crystal; space group; system; method; remark; result; measured
C6H14N4O4Se2; P-1, no. 2; -; rVV10; doubtful; hole mass (harmonic mean over directions) 1.804 m_e; -
C8O4S2; Pca21, no. 29; -; TASK; -; hole mass (harmonic mean over directions) 2.676 m_e; -
ordered Zr0.75Hf0.25O2; Pmm2, no. 25; -; LDA; doubtful; hole mass (harmonic mean over directions) 1.583 m_e; -
C10H6S2; P-1; -; rVV10; -; hole mass (harmonic mean over directions) 3.191 m_e; -
ordered PbS0.2Te0.8; R-3m, no. 166; -; GGA-PBEsol; -; "hole mass (harmonic mean over directions) 0.109 m_e; median energy of the optical transitions 2.043 eV"; -
ordered In0.4Al0.6P; R3m, no. 160; biaxially strained by +2% in the (0001) plane; TPSS; -; hole mass (harmonic mean over directions) 0.315 m_e; -
hexagonal WO3; P6/mmm, no. 191; +1.12% shear, axes [1-100] and [0001]; GGA-PBEsol; doubtful; hole mass (harmonic mean over directions) 1.866 m_e; -
Ge4RuP4; P1, no. 1; -; WC; -; hole mass (harmonic mean over directions) 1.106 m_e; -
ilmenite SnZnO3; -; -2% strain applied along the [0001] axis; mBJ; doubtful; hole mass (harmonic mean over directions) 2.931 m_e; -
Rb2TeCl4Br2; I4/mmm; +1.6% uniaxial strain along [110]; r²SCAN; -; "hole mass (harmonic mean over directions) 1.287 m_e; energy relative to the unstrained cell 0.299 meV/atom; uniaxial stress, positive in tension 0.243 GPa"; -
Ge2Bi2S5; -; freestanding sheet, fixed Ge2Bi2Se5 cell; TASK; -; hole mass (harmonic mean over directions) 1.875 m_e; -
ordered Ga0.875Al0.125S; P3m1, no. 156; biaxially strained by +1% in the (0001) plane; rVV10; -; "hole mass (harmonic mean over directions) 0.373 m_e; energy relative to the unstrained cell 1.757 meV/atom; mean in-plane stress, positive in tension 1.237 GPa"; -
CsAsCl6; F-43m, no. 216; fixed CsVCl6 cell; WC; doubtful; hole mass (harmonic mean over directions) 2.984 m_e; -
chalcopyrite LiInS2; I-42d; -; r²SCAN; -; hole mass (harmonic mean over directions) 0.708 m_e; -
Sc2Se2Te; Immm, no. 71; biaxially strained by -1% in the (001) plane; SCAN+rVV10; -; "hole mass (harmonic mean over directions) 0.241 m_e; energy relative to the unstrained cell 2.591 meV/atom; mean in-plane stress, positive in tension -1.343 GPa"; -
CIN; R3m, no. 160; -; HSE06+D3; doubtful; hole mass (harmonic mean over directions) 2.038 m_e; -
C7H3F2As; P21/m; at 2 GPa; TASK; doubtful; hole mass (harmonic mean over directions) 2.277 m_e; -
ordered MgSnTe0.25S0.25Se1.5; Cm, no. 8; fixed Mg4Zn4TeSSe6 cell; GGA-PBEsol; doubtful: the gap is so narrow that the bands may be inverted; hole mass (harmonic mean over directions) 0.618 m_e; -
Cl; Pbca; -; r2SCAN+D3(BJ); -; hole mass (harmonic mean over directions) 2.646 m_e; -
CdGeCl6; R-3; on the lattice of CdSnCl6; GLLB-SC; -; hole mass (harmonic mean over directions) 2.100 m_e; -
ordered GeSe0.25Te0.75; Cm, no. 8; -; SG4; doubtful; hole mass (harmonic mean over directions) 0.050 m_e; -
Pb2ZrBaO6; P4mm, no. 99; -; GGA-PBEsol; doubtful; hole mass (harmonic mean over directions) 0.944 m_e; -
HfSiO4; I41/amd, no. 141; -1% strain applied along the [001] axis; GAM; -; "hole mass (harmonic mean over directions) 2.423 m_e; energy relative to the unstrained cell 1.342 meV/atom; uniaxial stress, positive in tension -3.727 GPa"; -
In2B3N5; I-4m2; at 4 GPa; LAK; doubtful; hole mass (harmonic mean over directions) 0.571 m_e; -
C10H11NTe; P-1; at 4 GPa; optPBE-vdW; -; hole mass (harmonic mean over directions) 1.515 m_e; -
Na2CdBr4; Cmmm; -2.25% uniaxial strain along [001], other dimensions held; rSCAN; doubtful; hole mass (harmonic mean over directions) 1.652 m_e; -
C10H14O4Pt; P-1, no. 2; -; rev-vdW-DF2; doubtful; hole mass (harmonic mean over directions) 2.551 m_e; -
C4H10F4GeS2; P21/c, no. 14; under 6 GPa; rVV10; doubtful; hole mass (harmonic mean over directions) 6.627 m_e; -
cubic double perovskite NbYBa2O6; -; +1% strain applied along the [111] axis; LDA; doubtful; hole mass (harmonic mean over directions) 1.379 m_e; -
LiYBaS3; P21/m, no. 11; -; HSE06; doubtful; hole mass (harmonic mean over directions) 1.009 m_e; -
wurtzite ZnS; P63mc, no. 186; biaxially strained by -1.5% in the (11-20) plane; GGA-PBEsol; -; "hole mass (harmonic mean over directions) 0.467 m_e; energy relative to the unstrained cell 4.190 meV/atom; mean in-plane stress, positive in tension -2.096 GPa"; unstrained ZnS (P63mc): hole mass 0.49 m_e (in the basal plane, top)
Hg2ZnSSe2; Cmc21, no. 36; -; mBEEF; -; hole mass (harmonic mean over directions) 0.111 m_e; -